{"compound": "SrSmAl8", "space_group": "P4/mmm", "method": "r²SCAN", "remark": "4f moments left out", "magnetization M [μB/atom]": 0.00}
{"compound": "CrMnGaC", "space_group": "P6_3mc, hexagonal", "method": "r²SCAN", "ρ_calc [g/cm³]": 6.78, "E_compound − E_competing phases [meV per atom]": 14, "cohesive energy (E_coh) [eV atom⁻¹]": 4.42, "DOS at E_F [per eV per atom]": 0.26}
{"compound": "RbSrBi", "space_group": "F-43m, cubic", "method": "r²SCAN", "ρ_calc [g/cm³]": 4.42, "E_compound − E_competing phases [meV per atom]": 136, "cohesive energy (E_coh) [eV atom⁻¹]": 2.35}
{"compound": "cubic perovskite RbHgF3", "space_group": "Pm-3m", "method": "r2SCAN+rVV10", "magnetization M [μB/atom]": 0.00}
{"compound": "orthorhombic Pb2MnWO6", "space_group": "Pnma, orthorhombic", "method": "r2SCAN+U", "calculated energy gap [eV]": 2.31}
{"compound": "CsAlAsBr7", "space_group": "P3m1, trigonal", "method": "HSE", "calculated direct band gap [eV]": 3.32}
{"compound": "Sr2ZnP2", "space_group": "Cmc2_1, orthorhombic", "method": "LAK", "ρ_calc [g/cm³]": 3.78, "E_compound − E_competing phases [meV per atom]": -56}
{"compound": "Zn2SiS4", "space_group": "I-42m, tetragonal", "method": "GGA-PBE", "magnetization M [μB/atom]": 0.00}
{"compound": "Sr2Ti2Cu15", "space_group": "R-3m, rhombohedral", "method": "the learned potential PET-MAD, at its own relaxed structure and not DFT's", "equilibrium volume predicted by a machine-learned interatomic potential [Å³ per atom]": 14.65, "E_f (MLIP energies, MLIP-relaxed geometries) [eV atom⁻¹]": -0.016, "MLIP energy above competing phases (MLIP-relaxed structures) [meV per atom]": 68}
{"compound": "LiOH·2H2O", "space_group": "P1, triclinic", "method": "r2SCAN+rVV10", "ρ_calc [g/cm³]": 1.59, "E_compound − E_competing phases [meV per atom]": 29, "cohesive energy (E_coh) [eV atom⁻¹]": 3.68}
{"compound": "La6MgZr6F44", "space_group": "F-43m, cubic", "method": "a learned potential, on a structure that the potential relaxed and DFT didn't", "mean atomic volume of the structure optimised with a machine-learned potential and not with DFT [Å³ per atom]": 19.51, "MLFF formation energy E_form of the MLFF-optimised structure without DFT re-optimisation [eV atom⁻¹]": -4.111, "MLIP energy above competing phases (MLIP-relaxed structure, no DFT relaxation) [meV per atom]": 83}
{"compound": "Y5Pd4", "space_group": "Cmcm", "method": "r²SCAN", "volume per atom [Å³ per atom]": 24.4}
{"compound": "spinel ZnCr2S4", "method": "GGA-PBE", "ΔE_f [eV atom⁻¹]": -0.78}
{"compound": "LiYNi4B4", "space_group": "C2, monoclinic", "method": "r²SCAN", "ρ_calc [g/cm³]": 5.48, "E_compound − E_competing phases [meV per atom]": 80, "cohesive energy (E_coh) [eV atom⁻¹]": 5.31, "DOS at E_F [per eV per atom]": 0.15}
{"compound": "HgTe", "space_group": "Pnma, orthorhombic", "expt.": "HgTe (zincblende, F-43m): band gap = 0.0 eV (298 K, zero-gap, direct)", "method": "r2SCAN+D4", "calculated energy gap [eV]": 0.65}
{"compound": "AgSbP2S6", "space_group": "P-31c", "method": "mBJ", "calculated minimum direct gap minus fundamental gap with the modified Becke–Johnson potential [eV]": 0.42}
{"compound": "LaPd2Al3", "space_group": "P6/mmm, hexagonal", "method": "GGA-PBEsol", "ρ_calc [g/cm³]": 6.57, "DOS at E_F [per eV per atom]": 0.46}
{"compound": "Hg3Te2Br2", "space_group": "I213", "expt.": "band gap = 2.7 eV (cubic)", "method": "DD-r2SCANH with spin-orbit coupling", "calculated energy gap [eV]": 2.83}
{"compound": "Bi", "space_group": "Im-3m, cubic", "method": "r2SCAN+rVV10", "ΔE_f [eV atom⁻¹]": 0.19}
{"compound": "AgIrF7", "space_group": "Imma, orthorhombic", "expt.": "AgIrF7 (Pnma): volume = 15.35 Å³/atom (diffraction)", "method": "GGA-PBE", "volume per atom [Å³ per atom]": 21.7}
{"compound": "Sc2S2ICl", "space_group": "Pmm2, orthorhombic", "method": "r2SCAN+D3", "ΔE_f [eV atom⁻¹]": -2.11}
{"compound": "Na5AlO4", "space_group": "Pmmn, orthorhombic", "method": "GGA-PBE", "magnetization M [μB/atom]": 0.00}
{"compound": "BaRuGe4", "space_group": "I4/mcm, tetragonal", "method": "r²SCAN", "ΔE_f [eV atom⁻¹]": -0.32}
{"compound": "UPt2", "space_group": "Cmcm, orthorhombic", "expt.": "volume = 18.61 Å³/atom (diffraction)", "method": "r²SCAN", "volume per atom [Å³ per atom]": 19.7}